Compound & Symmetry & Case & Functional & Remark & Result & experiment \\
\hline
ordered Hg0.25Zn0.75Te & No. 6 & neutral Te vacancy (V_Te) (site 4 of 4), 32-atom cell & r2SCAN & - & average outward displacement of the defect's nearest neighbors -0.198 Å; largest displacement of a host atom 0.938 Å & - \\
Sr2InSbO6 & P21/c & neutral In-on-Sb antisite, 40-atom cell & r²SCAN+D3(BJ)-ATM & - & total magnetic moment per cell 2 Bohr magnetons; largest local spin magnetic moment μ_spin 0.219 Bohr magnetons & - \\
Ta4Mo & No. 166 & (0001) facet, 4.7 Å film & MS0 & - & theoretical E_gap 0.0 eV & - \\
Li2CdSb & No. 225 & (110) facet, 9.5 Å film & PBEsol & - & mean density of states in a window of roughly ±0.2 eV centred on E_F 0.353 states/eV per atom & - \\
Ta3Si2 & No. 127 & neutral Ta vacancy (V_Ta) (6-fold site), 30-atom cell, Si-rich & r2SCAN & - & energy of formation 1.0 eV & - \\
antifluorite Mg2Ge & Fm-3m & Re substituting for Mg, 1 in 16 & GAM & doubtful: the moment doesn't fit the electron count, so bands are partly filled on this k-mesh & total magnetic moment per cell 1.445 Bohr magnetons; largest local spin magnetic moment μ_spin 0.663 Bohr magnetons & - \\
Mg4Sc5Ni & P4/mmm & - & WC & doubtful: a missing or small moment may come from starting with too little spin, or none & largest local spin magnetic moment μ_spin 0.001 Bohr magnetons & - \\
Y3CuAl5 & No. 189 & (10-10) facet, 6.0 Å film & r2SCAN & - & γ_surf 1.4 J m⁻² & - \\
Mg4PtPdGe2 & No. 187 & (11-20) facet, 8.8 Å film & optB88-vdW & - & electron work function 4.1 eV & - \\
Rh4CuAl3 & No. 47 & neutral antisite Cu on the Al sublattice (Cu_Al) (14-fold site), 32-atom cell, from the pure elements & PET-MAD-S 1.6 (machine-learned potential) & - & energy of formation 2.5 eV & - \\
Hf2Zr4Nb2CN7 & No. 8 & far pair & PBEsol & - & mean density of states in a window of roughly ±0.4 eV centred on E_F 0.357 states/eV per atom; defect pairing energy (negative when pairing is favourable) -0.033 eV & - \\
RbO2F2 & No. 12 & (100) facet, 13.3 Å film & r2SCAN & - & mean density of states in a window of roughly ±0.2 eV centred on E_F 0.238 states/eV per atom & - \\
yttrium(III) fluoride & No. 165 & - & SCAN+rVV10 & - & theoretical minimum direct energy gap 8.394 eV & - \\
ordered In0.5Ga0.5As & No. 146 & neutral As vacancy (V_As) (site 1 of 4), 32-atom cell & PBEsol & doubtful & total magnetic moment per cell 0.297 Bohr magnetons; largest local spin magnetic moment μ_spin 0.016 Bohr magnetons & - \\
ZrPdIn5 & No. 123 & - & HSE06 & - & C33 125.4 GPa; C44 21.30 GPa; Voigt-Reuss-Hill Poisson ratio ν_VRH 0.368 & - \\
GaAl2BN4 & I-4 & (100) surface, 10.6 Å film & WC & doubtful: a missing or small moment may come from starting with too little spin, or none & electron affinity 5.8 eV & - \\
Ba3Sr5Ti8O24 & P4/mmm & neutral Ti-on-Sr antisite (site 2 of 4), 40-atom cell & B3LYP & doubtful: the cell's symmetry or starting geometry may have kept it from a lower structure & theoretical largest gap near E_F 1.940 eV; theoretical ε(lowest unoccupied) − ε(highest occupied) 1.453 eV & - \\
TiIrZn2 & No. 11 & (001) facet, 10.0 Å film & PET-MAD-S 1.6 (machine-learned potential) & - & γ_surf 1.4 J m⁻² & - \\
AgGa2Al3 & No. 12 & (010) facet, 4.3 Å film & PBEsol & - & γ_surf 1.0 J m⁻² & - \\
monoclinic InVO4 & C2/m & Cd substituting for In (site 1 of 2), 1 in 4 & RS-DDH & doubtful & theoretical largest gap near E_F 3.005 eV & - \\
Fe6CSi2 & P-62m & - & r²SCAN+rVV10 & - & mean density of states in a window of roughly ±0.4 eV centred on E_F 0.431 states/eV per atom; spin polarization near E_F -59.15 %; largest local spin magnetic moment μ_spin 2.418 Bohr magnetons & - \\
MgSc3Fe8 & R3m & - & r2SCAN & - & a 4.987 Å; lattice parameter c 24.44 Å & - \\
LaZnIn & No. 157 & Ga on the Zn site (Ga_Zn) (next to 3 In and 6 La), 1 in 9 & r²SCAN+D3(BJ)-ATM & - & mean density of states in a window of roughly ±0.4 eV centred on E_F 0.610 states/eV per atom & - \\
CrPdAs & No. 62 & (010) facet, 5.7 Å film & r²SCAN+rVV10 & - & net magnetic moment μ 1.2 μ_B/atom & - \\
TaMoO4 & No. 65 & (100) facet, 6.9 Å film & PBEsol & - & γ_surf 1.1 J m⁻² & - \\
MnFe4PdNi4 & P4mm & Co substituting for Ni (site 3 of 4), 25% Co & HSE06 & - & mean density of states in a window of roughly ±0.4 eV centred on E_F 0.357 states/eV per atom; spin polarization near E_F -39.33 %; total magnetic moment per cell 20.87 Bohr magnetons; largest local spin magnetic moment μ_spin 4.006 Bohr magnetons & - \\
ordered Mg0.25Zn0.75S0.5Te0.5 & No. 156 & Cu on the Mg site (Cu_Mg) (next to 3 S and 1 Te), 1 in 6 & r²SCAN+D3(BJ)-ATM & doubtful & total magnetic moment per cell 0.024 Bohr magnetons; largest local spin magnetic moment μ_spin 0.011 Bohr magnetons & - \\
K2TiS3 & No. 15 & - & HLE16 & - & theoretical largest gap near E_F 1.371 eV; theoretical ε(lowest unoccupied) − ε(highest occupied) 1.371 eV & - \\
AuCuIn4 & No. 123 & neutral Au vacancy (V_Au), 24-atom cell & r²SCAN+SOC & - & mean density of states in a window of roughly ±0.4 eV centred on E_F 0.341 states/eV per atom & - \\
AuCu & R-3m & - & MACE-MPA-0 (machine-learned potential) & - & average volume per atom 15 Å3/atom & AuCu (P4/mmm): volume = 14.39 Å³/atom (diffraction) \\
AgCrTiS4 & No. 10 & Ni on the Cr site (Ni_Cr), 1 in 4 & HSE06 & doubtful: it includes the strain energy of another functional's geometry & energy of substitution 1.8 eV & - \\
TiRu2Ge & - & slab model of the (110) surface, about 8 Å thick, with Pb for the outermost Ge & WC & - & mean density of states in a window of roughly ±0.2 eV centred on E_F 0.627 states/eV per atom & - \\